DFT results

Within r2SCAN, KNaH2 in P4/mmm (+4.5% shear strain between [110] and [001]) (remark: doubtful) is found to have a softest optical mode frequency at q = 0 (negative if unstable) of -260.3 cm^-1.
Within PET-OMAD-S (machine-learned potential), orthorhombic TaW2 in Fmmm is found to have a V/N of 16.3 Å3/atom.
Within PBE, a nanosheet of PbNb2S6 is found to have an E_vac − E_F of 5.90 eV.
Within PBEsol, monoclinic Ga5BP6 in Cm is found to have a cell length a of 6.462 Å, a lattice constant b of 11.21 Å, a c-axis length of 6.463 Å, a calculated density of 4.097 g/cm³, an average nearest-neighbour interatomic distance of 2.189 Å and a conventional unit cell angle β of 109.3 degrees.
Within r2SCAN, IrPtNi2Si4 in Pm (+0.5% uniaxial strain along [001]) is found to have a V/N of 13.4 Å3/atom.
Within bond-order (force field), Cd2SeTe in P-4m2 is found to have a total-energy difference E − E_R3m of -8.98 meV atom⁻¹.
As measured, unstrained NaNbO3 (Pbcm) has a band gap of 3.78 eV (295 K, spectroscopic ellipsometry). rhombohedral NaNbO3 in R3c (-0.75% uniaxial strain along [0001]) was studied in optB86b-vdW, where its computed bandgap equals 2.82 eV.
triclinic Ge3Se2S4 in P-1 was studied in PET-OMAD-S+D3(BJ) (machine-learned potential), where its compression modulus equals 48 GPa.
LaGaSe3 in R3c was studied in PBE, where its E_f equals -1.16 eV/atom.
orthorhombic NaGaBr4 in Cmcm was studied in r2SCAN, where its computed bandgap equals 3.70 eV.
Within r²SCAN+rVV10, hexagonal K5AgTe3 in P-62m (remark: doubtful) is found to have a hole effective mass (harmonic mean over directions) of 2.100 m₀.
Within PBEsol, Zn3InAlO6 in R3m (at 10 GPa) is found to have a cell length a of 3.220 Å, a c-axis length of 41.11 Å, a calculated density of 5.857 g/cm³ and an average nearest-neighbour interatomic distance of 1.936 Å.
Within SevenNet-0 (machine-learned potential), orthorhombic CaZn2NSb in Pmmm (at 4.5 GPa) (remark: doubtful: it relaxed to a cell whose proportions differ from the given one's by over 8%) is found to have a V/N of 17.2 Å3/atom.
A nanosheet of TiSe2 was studied in HSE06 (remark: doubtful: this k-mesh is coarse for a metal), where its E_vac − E_F equals 5.16 eV.
In experiments on Cd0.5Zn0.5Se (alloy, F-43m), the band gap is 2.1 eV (experimental value quoted from Adachi's 2009 compilation). rhombohedral ordered Cd0.5Zn0.5Se in R3m was studied in HSE06@PBE, where its computed minimum direct band gap equals 1.438 eV.
monoclinic Ga4Al2P5As in Cm (-2% biaxial strain in the (001) plane) was studied in RPBE, where its computed minimum direct band gap equals 1.264 eV.
Within PBE, orthorhombic ordered Sn0.75Ge0.25O2 in Cmmm is found to have a softest optical mode frequency at q = 0 (negative if unstable) of 112.8 cm^-1.
MgZn2O3 in Imm2 (at 10 GPa) was studied in r2SCAN, where its V/N equals 11.1 Å3/atom.
cubic ordered Ga0.25Al0.75N in P-43m was studied in PBEsol, where its V/N equals 10.7 Å3/atom.
NaCl-type GdBi was studied in r²SCAN+D4, where its net spin moment equals 3.50 μ_B/atom.
Within r2SCAN, rhombohedral LaTi2BiO6 in R32 (-0.8% biaxial strain in the (0001) plane) is found to have a V/N of 12.2 Å3/atom.
YVCu2Si4 in P4mm was studied in LAK (remark: doubtful: it includes the strain energy of another functional's geometry), where its E_f equals -0.22 eV/atom.
Within PET-OMat-S (machine-learned potential), rhombohedral BiScO3 in R3c is found to have a softest optical mode frequency at q = 0 (negative if unstable) of 78.10 cm^-1.
Within HSE06@PBE, monoclinic CsH2SbO4 in P21 (on the lattice of CsH2PO4) is found to have a computed bandgap of 4.55 eV.